Computed values

1. wurtzite InAs (P63mc), Se substituting for In, 1 in 18: r²SCAN (remark: doubtful) substitution energy 2.87 eV
2. Ba2CoN2 (I4/mmm), (001) surface, 6.3 Å film: HSE06 (remark: doubtful: it includes the strain energy of another functional's geometry) surface energy 0.31 J/m2
3. RuRh, (10-11)-oriented film, about 9 Å thick ({20-21} on the underlying hexagonal axes), with Co for the outermost Rh: r²SCAN density of states within about 0.2 eV of the Fermi level 1.052 states/eV per atom, spin polarisation near the Fermi level -4.67 %, largest spin moment on one atom 2.174 μB
4. (101)-oriented PdIn4 surface (P4/nbm), 4.3 Å film: LDA (remark: doubtful: it includes the strain energy of another functional's geometry) surface energy 0.77 J/m2
5. (101)-oriented Zr3NbCu2 surface (P4/mmm), 9.3 Å film: HSE06 (remark: doubtful: it includes the strain energy of another functional's geometry) surface energy 1.91 J/m2
6. ThCr2Si2-type BaRu2As2 (I4/mmm): vdW-DF theoretical band gap 0.00 eV; vs experiment: band gap 0 eV (a metal, no gap)
7. Hf2ZrN2 (R3m), (11-20) surface, 9.6 Å film: PET-OMat-S (machine-learned potential) surface energy 1.92 J/m2
8. (11-20)-oriented NiAgAl3 surface (R3m), 7.1 Å film: HSE06 (remark: doubtful) density of states within about 0.2 eV of the Fermi level 0.321 states/eV per atom
9. chalcopyrite copper gallium telluride, Ge substitutional on Cu (Ge_Cu), 1 in 16: r²SCAN lattice constant a 6.071 Å, lattice constant c 12.09 Å, mean distance from the doped site to its 4 nearest neighbours 2.866 Å, change in volume per atom 1.948 %
10. (001)-oriented vanadium(III) oxyfluoride surface (P41212), 6.1 Å film: HSE06 theoretical band gap 2.24 eV
11. Ge6SnSe8 (R-3): rVV10 (remark: without LO-TO splitting) top optical phonon 206 cm-1
12. Zr3Pt2AuAl3 (P31m), neutral Au vacancy (V_Au), 54-atom cell: r2SCAN+SOC density of states within about 0.4 eV of the Fermi level 0.518 states/eV per atom
13. CoPt4Cu7 (P2/m): PBEsol+DMFT largest lasting moment of a d shell in the paramagnet 1.498 μB, largest instantaneous moment of a d shell 1.837 μB, mass enhancement of the quasiparticles 2.057
14. ScNbCo2Sb2 (Pmn21), (100) surface, 10.5 Å film: r²SCAN theoretical smallest direct gap 0.159 eV
15. Ba3Si2GeO9 (R-3m): SevenNet-0 (machine-learned potential) (remark: doubtful: the cell and its end members may not have kept one structure) energy of mixing from BaSiO3 and BaGeO3 in the R-3m structure 37.88 meV/atom
16. Hf2Zr2Se3STe4 (Cm): rev-vdW-DF2 energy of formation -1.13 eV/atom